DFT results

* Ga2PSb (R-3m): PW91 density of states within about 0.2 eV of the Fermi level 0.421 states/eV per atom, mean Fermi velocity 9.495 10⁵ m/s, Drude plasma energy (mean over directions) 7.859 eV, Drude plasma energy (in the basal plane) 8.028 eV, Drude plasma energy (along c) 7.510 eV, resistivity times mean free path, ρλ (mean over directions) 8.906 10⁻¹⁶ Ω m²
* La-In compound LaIn$_3$ (#221): DFT (PBE) density of states within about 0.2 eV of the Fermi level 0.505 states/eV per atom
* rock-salt scandium bismuthide (#225): DFT (PBE) density of states within about 0.2 eV of the Fermi level 0.196 states/eV per atom, mean Fermi velocity 6.390 10⁵ m/s
* hcp rhenium, -2.4% equibiaxial strain in (0001): revPBE density of states within about 0.2 eV of the Fermi level 0.727 states/eV per atom
* zirconium tungsten silicide (ZrWSi$_2$) (#187): r2SCAN+rVV10 density of states within about 0.2 eV of the Fermi level 0.738 states/eV per atom, mean Fermi velocity 4.208 10⁵ m/s
* Li2AuSn (F-43m), at 16 GPa: DFT (LDA) density of states within about 0.2 eV of the Fermi level 0.211 states/eV per atom, mean Fermi velocity 11.71 10⁵ m/s
* lanthanum iridium silicide (LaIr$_2$Si$_2$) (#139): revPBE density of states within about 0.2 eV of the Fermi level 0.389 states/eV per atom
* Ti-Ir-Co-Al compound TiIrCoAl (#99): DFT (PBEsol) density of states within about 0.2 eV of the Fermi level 0.723 states/eV per atom, mean Fermi velocity 2.419 10⁵ m/s, largest spin moment on one atom 0.694 μB, Drude plasma energy (mean over directions) 3.248 eV, Drude plasma energy (in the basal plane) 3.085 eV, Drude plasma energy (along c) 3.553 eV
* lead silicide (Pb$_2$Si) (#225): SCAN density of states within about 0.2 eV of the Fermi level 0.467 states/eV per atom, mean Fermi velocity 8.034 10⁵ m/s
* Li (lithium) (#225), +3.6% equibiaxial strain in (110): DFT (r2SCAN) density of states within about 0.2 eV of the Fermi level 0.450 states/eV per atom, mean Fermi velocity 8.941 10⁵ m/s, Drude plasma energy (mean over directions) 6.768 eV, resistivity times mean free path, ρλ (mean over directions) 10.08 10⁻¹⁶ Ω m², mean in-plane stress, positive in tension 0.812 GPa; vs observed: unstrained Li (Im-3m): plasma energy 6.4 eV (Drude fit to optical data)
* Ti-Ta-Cu compound TiTaCu$_2$ (#187): DFT (PBE) density of states within about 0.2 eV of the Fermi level 1.040 states/eV per atom
* CoAl4 (I4/m): DFT (r2SCAN) density of states within about 0.2 eV of the Fermi level 0.414 states/eV per atom, Drude plasma energy (mean over directions) 4.971 eV, Drude plasma energy (in the basal plane) 4.184 eV, Drude plasma energy (along c) 6.255 eV, resistivity times mean free path, ρλ (mean over directions) 14.81 10⁻¹⁶ Ω m², resistivity times mean free path, ρλ (in the basal plane) 19.84 10⁻¹⁶ Ω m²